cerium nickel silicide CeNi2Si2 [I4/mmm], neutral cerium on the nickel site, 25-atom cell by r2SCAN → mean outward shift of the defect site's first shell of neighbours 0.349 Å, largest shift of a host atom 0.350 Å
Lu-Ni compound LuNi [Pnma] by HSE06 (remark: doubtful: it includes the strain energy of another functional's geometry) → formation energy -0.47 eV/atom; vs measured: formation enthalpy -94.59 kJ/mol (powder, high-temperature direct synthesis calorimetry)